Relaxed structures from a DFT study of Rh on Zn's site in ZnSe (F-43m)

They can include metastable forms and reference structures, such as a clean host or a free molecule. Learned potentials proposed many of the starting structures, and made any amorphous part.

A periodic cell (RhSe27Zn26, net moment 3 μB), relaxed in DD-RSH-CAM with forces of up to 0.13 eV/Å left:
54
Lattice="-8.4998 0 8.4998 0 8.4998 8.4998 -8.4998 8.4998 0" pbc="T T T"
Zn -2.839 0.011 2.838
Zn -5.669 2.839 2.83
Zn -8.497 5.665 2.844
Se -4.249 4.245 4.25
Se -9.915 9.919 4.245
Se -7.084 7.086 4.251
Zn -5.661 0.011 5.66
Zn -8.502 2.838 5.671
Zn -2.831 2.839 5.669
Zn -11.33 5.67 5.669
Zn -5.666 5.674 5.665
Zn -8.502 8.508 5.666
Se -7.08 4.249 7.081
Se -9.913 7.082 7.085
Se -4.251 7.086 7.085
Se -12.753 9.919 7.084
Se -7.082 9.916 7.083
Se -9.914 12.753 7.085
Zn -11.329 2.838 8.499
Zn -5.67 2.839 8.5
Zn -14.155 5.665 8.503
Zn -8.5 5.666 8.5
Zn -2.843 5.667 8.496
Zn -11.333 8.507 8.497
Zn -5.666 8.508 8.502
Zn -8.5 11.338 8.499
Rh -8.496 16.969 8.503
Se -9.918 4.248 9.921
Se -12.748 7.087 9.916
Se -7.084 7.081 9.914
Se -15.571 9.923 9.928
Se -9.916 9.916 9.918
Se -4.245 9.92 9.917
Se -12.751 12.747 9.915
Se -7.085 12.753 9.915
Se -9.939 15.557 9.941
Zn -8.498 2.839 11.33
Zn -11.334 5.674 11.334
Zn -5.669 5.671 11.33
Zn -14.163 8.507 11.337
Zn -8.497 8.507 11.333
Zn -11.334 11.337 11.334
Se -9.915 7.086 12.749
Se -15.583 12.747 12.749
Se -12.747 9.914 12.752
Se -7.083 9.92 12.754
Se -9.915 12.745 12.754
Se -12.749 15.58 12.751
Zn -8.503 5.667 14.157
Zn -11.333 8.507 14.166
Zn -14.165 11.337 14.165
Se -9.924 9.921 15.576
Se -12.746 12.745 15.584
Se -15.557 15.557 15.561

A periodic cell (RhSe27Zn26, charge -1, net moment 2 μB), relaxed in DD-RSH-CAM:
54
Lattice="-8.4998 0 8.4998 0 8.4998 8.4998 -8.4998 8.4998 0" pbc="T T T"
Zn -5.615 8.451 2.885
Se -9.913 9.905 4.246
Se -4.248 4.23 4.251
Se -7.08 7.044 4.267
Zn -2.884 8.453 5.615
Zn -5.687 5.622 5.691
Zn -8.493 8.495 5.66
Zn -11.324 11.323 5.676
Se -7.093 4.184 7.098
Se -4.261 7.046 7.084
Se -9.909 7.068 7.089
Se -12.754 9.905 7.087
Se -7.082 9.917 7.085
Se -9.919 12.758 7.081
Rh -8.507 0.299 8.494
Zn -8.5 5.632 8.5
Zn -11.34 8.494 8.505
Zn -5.658 8.496 8.495
Zn -8.499 11.356 8.5
Zn -11.281 14.219 8.536
Zn -14.157 11.305 8.555
Se -9.902 4.183 9.907
Se -12.733 7.045 9.92
Se -7.088 7.07 9.911
Se -9.915 9.917 9.916
Se -4.243 9.906 9.915
Se -12.728 12.774 9.905
Se -7.078 12.758 9.921
Se -9.864 15.647 9.868
Se -15.448 9.916 10.054
Zn -11.308 5.622 11.311
Zn -8.505 8.496 11.34
Zn -16.946 11.306 11.345
Zn -5.674 11.324 11.324
Zn -11.336 11.353 11.335
Zn -14.158 14.166 11.341
Zn -8.533 14.219 11.284
Zn -11.299 16.964 11.301
Se -9.915 7.046 12.737
Se -12.749 9.926 12.75
Se -9.905 12.776 12.728
Se -12.75 15.598 12.75
Se -7.083 9.906 12.755
Se -15.593 12.775 12.771
Zn -8.549 11.313 14.151
Zn -14.164 11.353 14.164
Zn -16.964 14.219 14.217
Zn -11.342 14.166 14.157
Zn -14.2 16.964 14.2
Se -10.059 9.935 15.438
Se -12.772 12.776 15.594
Se -15.632 15.647 15.635
Zn -11.346 11.312 16.949
Zn -14.216 14.219 16.966

A periodic cell (RhSe27Zn26, charge -2, net moment 1 μB), relaxed in DD-RSH-CAM:
54
Lattice="-8.4998 0 8.4998 0 8.4998 8.4998 -8.4998 8.4998 0" pbc="T T T"
Zn -8.474 11.332 2.933
Zn -5.588 8.412 2.988
Se -4.233 4.261 4.24
Se -7.088 7.027 4.316
Se -9.946 9.923 4.303
Zn -2.839 2.879 5.717
Zn -5.616 5.665 5.718
Zn -8.497 8.507 5.681
Se -7.129 4.277 7.021
Se -12.779 9.889 7.016
Se -9.935 7.087 7.1
Se -4.197 7.09 7.104
Se -7.072 9.937 7.086
Se -9.916 12.815 7.103
Zn -6.461 2.106 7.948
Zn -8.498 5.657 8.505
Zn -11.384 8.533 8.497
Zn -5.641 8.507 8.489
Zn -8.509 11.375 8.489
Rh -8.207 0.501 8.561
Zn -11.299 14.221 8.677
Se -12.863 12.684 9.706
Se -9.784 15.75 9.808
Se -9.881 4.202 9.926
Se -12.738 7.064 9.931
Se -7.08 7.093 9.909
Se -9.938 9.942 9.899
Se -4.219 9.932 9.904
Se -7.077 12.791 9.903
Se -15.313 10.045 10.312
Zn -11.465 11.428 11.217
Zn -14.108 14.075 11.229
Zn -11.286 5.657 11.311
Zn -8.506 8.533 11.316
Zn -5.661 11.356 11.301
Zn -8.55 14.277 11.254
Zn -11.253 16.973 11.277
Se -9.973 12.805 12.628
Se -12.73 15.55 12.65
Se -9.9 7.086 12.74
Se -7.074 9.944 12.725
Se -12.681 9.943 12.795
Se -15.573 12.831 12.804
Zn -14.146 11.366 14.149
Zn -8.591 11.408 14.071
Zn -11.336 14.183 14.131
Zn -14.149 16.922 14.086
Zn -11.28 8.535 14.195
Zn -16.945 14.273 14.248
Se -9.862 9.941 15.511
Se -12.734 12.778 15.592
Se -15.591 15.724 15.621
Zn -11.274 11.303 16.926
Zn -14.207 14.246 16.935

A periodic cell (RhSe27Zn26, charge -3), relaxed in DD-RSH-CAM:
54
Lattice="-8.4998 0 8.4998 0 8.4998 8.4998 -8.4998 8.4998 0" pbc="T T T"
Zn -2.936 2.918 0.016
Zn -2.695 0.014 2.693
Zn -5.718 2.907 2.841
Zn -0.021 2.921 2.935
Zn -5.67 8.532 2.902
Se -4.258 4.298 4.255
Se -7.103 7.065 4.261
Se -9.96 9.957 4.298
Zn -2.846 2.907 5.714
Zn -5.715 5.676 5.713
Zn -8.497 8.517 5.655
Zn -2.904 8.536 5.671
Zn -8.09 2.082 6.287
Se -12.712 9.849 6.998
Se -7.071 4.259 7.095
Se -9.908 7.077 7.083
Se -4.263 7.066 7.101
Se -7.077 9.952 7.074
Se -9.901 12.829 7.089
Zn -6.281 2.078 8.104
Rh -8.23 0.462 8.228
Zn -8.483 5.634 8.482
Zn -11.323 8.521 8.499
Zn -5.66 8.518 8.495
Zn -8.5 11.387 8.497
Zn -11.288 14.251 8.653
Se -12.78 12.656 9.746
Se -9.716 15.792 9.715
Se -9.942 4.277 9.94
Se -12.77 7.124 9.922
Se -7.084 7.081 9.91
Se -9.914 9.949 9.914
Se -7.092 12.83 9.899
Se -4.297 9.956 9.958
Se -15.642 9.94 10.227
Zn -14.069 14.084 11.2
Zn -11.334 5.729 11.332
Zn -8.502 8.524 11.325
Zn -11.325 11.532 11.33
Zn -8.662 14.247 11.288
Se -12.583 15.492 12.585
Se -6.994 9.848 12.713
Se -12.732 9.984 12.731
Se -9.925 7.126 12.769
Se -9.739 12.647 12.79
Se -15.558 12.856 12.769
Zn -14.016 16.843 14.016
Zn -14.146 11.387 14.141
Zn -11.202 14.077 14.068
Zn -16.93 14.284 14.222
Se -15.529 15.716 15.527
Se -10.221 9.945 15.636
Se -12.773 12.853 15.556
Zn -14.226 14.283 16.926

A periodic cell (RhSe27Zn26, charge +1), relaxed in DD-RSH-CAM:
54
Lattice="-8.4998 0 8.4998 0 8.4998 8.4998 -8.4998 8.4998 0" pbc="T T T"
Zn -5.7 5.736 0.043
Zn -2.828 0.082 2.827
Zn -2.792 5.545 2.794
Zn -8.459 5.738 2.802
Zn -8.45 11.302 2.875
Zn -5.512 8.354 2.989
Se -4.248 4.213 4.252
Se -7.062 7.034 4.32
Se -9.891 9.908 4.279
Zn -2.977 8.366 5.521
Zn -5.674 0.082 5.67
Zn -5.704 5.545 5.709
Zn -11.336 5.694 5.665
Zn -0.045 5.736 5.697
Zn -8.488 8.486 5.697
Zn -11.324 11.337 5.678
Zn -5.688 11.36 5.688
Se -7.124 4.124 7.125
Se -4.313 7.039 7.064
Se -9.903 7.06 7.097
Se -12.723 9.908 7.109
Se -7.085 9.923 7.088
Se -9.907 12.76 7.09
Zn -2.87 11.302 8.444
Rh -8.493 0.359 8.507
Zn -8.499 5.63 8.5
Zn -2.801 5.734 8.453
Zn -11.305 8.486 8.511
Zn -5.694 8.488 8.489
Zn -8.498 11.338 8.501
Zn -14.13 11.298 8.551
Se -9.779 15.778 9.776
Se -9.873 4.124 9.876
Se -12.682 7.034 9.937
Se -7.095 7.062 9.903
Se -9.913 9.923 9.913
Se -4.274 9.912 9.891
Se -12.715 12.804 9.912
Se -7.091 12.763 9.911
Se -15.421 9.739 10.084
Zn -5.666 5.694 11.333
Zn -8.51 8.489 11.303
Zn -5.676 11.34 11.322
Zn -11.313 11.36 11.31
Se -9.935 7.039 12.683
Se -7.108 9.913 12.722
Se -9.916 12.807 12.711
Se -12.75 15.623 12.749
Se -12.748 9.983 12.751
Se -15.585 12.804 12.786
Zn -8.553 11.306 14.122
Se -10.069 9.75 15.424
Se -12.786 12.805 15.586
Se -15.722 15.778 15.722
